| Formula | Space group | System | lab value | Theory | Remark | m_e* [m₀] |
|---|---|---|---|---|---|---|
| cubic SrTiO₃ | Pm3̄m | - | electron mass 1.5 mₑ (a cyclotron mass, at a low temperature, by quantum oscillations, on electron-doped single crystals) | DFT (PBE) | - | 0.58 |
| cubic CsPbF₃ | Pm3̄m | - | - | DFT (PBEsol) | - | 0.41 |
| Mo2SSe3 | P3m1 | - | - | GFN1-xTB (tight binding) | doubtful: it relaxed to a cell whose proportions differ from the given one's by over 8% | 0.89 |
| orthorhombic tridymite (SiO₂) | C222₁ | - | SiO2 (amorphous): electron mass 0.5 m_e (film, tunnelling effective mass, thermally grown thin oxide, Fowler-Nordheim tunnelling) | DFT (PBE) | - | 0.55 |
| AlBN2 | P3m1 | -1% biaxial strain in the (0001) plane | - | DFT-LDA | - | 0.50 |
| trigonal InGa₂N₃ | P3m1 | - | - | DFT-LDA | - | 0.09 |
| Ba3MgNb2O9 | P-3m1 | - | - | DFT-LDA | - | 0.72 |
| monoclinic CdMnSe₂ | Cm | +0.75% uniaxial strain along [001] | - | DFT (PBEsol) | - | 0.15 |
| GePH₆F | - | two-dimensional (2D) nanosheet | - | DFT-LDA | - | 0.50 |
| tetragonal Ga₂AlPAs₂ | I4̄m2 | - | - | WC | - | 0.08 |
| rhombohedral TiSi₆C₇ | R3m | +1.5% biaxial strain in the (0001) plane, other dimensions held | - | GFN1-xTB (tight binding) | - | 1.64 |
| Lu2GaAlO6 | C2/m | - | - | LAK | - | 0.41 |
| tetragonal MgTiO₃ | P4mm | - | - | DFT-LDA | doubtful | 0.87 |
| monoclinic Sc₂BiFeO₆ | Cm | - | - | LAK | doubtful | 4.34 |
| cubic ScPb₂SbO₆ | Fm3̄m | - | - | DFT-LDA | - | 0.28 |
| wurtzite CdS | P63mc | - | electron mass 0.205 m_e (wurtzite, single crystal, exciton magneto-absorption) | WC | - | 0.11 |
| InAl4P2As3 | R3m | -1% uniaxial strain along [0001] | - | DFT (PBEsol) | - | 0.33 |
| Ba2SrTi3O9 | P4mm | - | - | PBEsol+U | - | 0.72 |
| SnGe2Si3N8 | Pm | - | - | DFT (PBEsol) | - | 0.36 |
| rhombohedral LiSbS₂ | R3̄m | - | - | DFT (PBE) | - | 0.28 |
| monoclinic Ta₃NbN₄O₄ | Cm | -3% biaxial strain in the (100) plane, other dimensions held | - | GLLB-SC | doubtful | 0.75 |
| orthorhombic CsAu₂I₃ | Cmcm | - | - | DFT (PBE) | - | 0.31 |
| monoclinic ZrSnO₄ | C2 | - | - | DFT (PBEsol) | - | 0.79 |
| In3AlO6 | R3 | +1.6% biaxial strain in the (0001) plane | - | DFT (PBE) | - | 0.18 |
| tetragonal BaCaHf₂O₆ | P4/mmm | on the lattice of BaSrHf2O6 | - | DFT (PBEsol) | - | 0.48 |
| monoclinic GeSiN₂O | Cm | -1% uniaxial strain along [100] | - | DFT (PBE) | - | 0.45 |
| rhombohedral YSc₂In₂N₅ | R3m | - | - | RPBE | - | 0.58 |
| V₂MoO₈ | - | two-dimensional (2D) nanosheet, +1% uniaxial strain along a shortest lattice vector, other dimensions held | - | DFT (r2SCAN) | - | 0.97 |
| tetragonal Na₂Zn₂CSe | P4mm | +3% uniaxial strain along [110] | - | DFT (r2SCAN) | - | 0.15 |
| sphalerite (ZnS) | - | +2.4% biaxial strain in the (001) plane | unstrained ZnS (zincblende, F-43m): electron mass 0.34 m_e (average mass at zone centre) | DFT (PBE) | - | 0.17 |
| marcasite FeS2 | Pnnm | +2% biaxial strain in the (001) plane | - | DFT (PBE) | - | 1.49 |
| ScCu3Ga2O6 | C2/m | - | - | DFT (PBE) | - | 0.58 |